Simulation summary

hexagonal CaYPd₄Mg₂ (P6̄m2) by DFT (PBEsol) (remark: without LO-TO splitting) -> highest zone-center phonon frequency 280 cm-1
cubic Ge₃Si₅ (P4̄3m) by DFT-LDA -> formation energy 0.0 eV/atom
trigonal Mo₃IrAgAl₃ (P3m1) by sX-LDA (remark: doubtful: the average over energy may be far from the value at the Fermi level itself, and can even change the other way) -> density of states within about 0.2 eV of the Fermi level 0.385 states/eV per atom
orthorhombic SrHfO₃ (Cmcm), biaxial ε_∥ = +1%, (001) plane by DFT (PBEsol) -> lowest optical phonon at the zone centre (negative if imaginary) -77.54 cm⁻¹, mean electronic relative permittivity 4.476, long-wavelength refractive index (mean over directions) 2.115
NiCuAs (P4/nmm) by r2SCAN meta-GGA -> calculated band gap 0.0 eV
tetragonal BaTiN₂ (P4/nmm), in the unit cell of BaHfN₂ by HSE06 hybrid DFT -> calculated band gap 1.8 eV
monoclinic TaNO (C2/m), biaxial ε_∥ = -0.8%, (001) plane by HSE06 hybrid DFT -> calculated band gap 3.4 eV; vs measured: unstrained TaNO (C2/m): optical gap = 2.15 eV (roughly, at an unstated temperature)
Be2GeSiP4 (I-4) by DFT-LDA -> mean electron effective mass 0.33 m_e
tetragonal Rb₂SeCl₄IBr (I4mm), +2.25% shear, axes [100] and [001] by MACE-MPA-0 (machine-learned potential) (remark: doubtful: the cells may differ in a second way, such as a distortion that only some of them made, so their differences needn't come from the stated change) -> energy relative to the unstrained cell -2.328 meV/atom, shear stress 0.034 GPa
tetragonal LiIn₂AsS₂ (I4̄m2) by DFT (PBEsol) -> mean electron effective mass 0.10 m_e
trigonal In₂Ga₂STe₃ (P3m1), biaxial ε_∥ = +1.5%, (0001) plane by r2SCAN+D3(BJ) -> lowest optical phonon at the zone centre (negative if imaginary) 17.32 cm⁻¹
hexagonal LiZr₃ (P6₃/mmc) by DFT (PBEsol) -> elastic constant C44 26.27 GPa, Poisson's ratio (Hill average) 0.346, longitudinal speed of sound in a polycrystal 4.368 km/s, transverse speed of sound in a polycrystal 2.120 km/s, elastic Debye temperature 259.4 K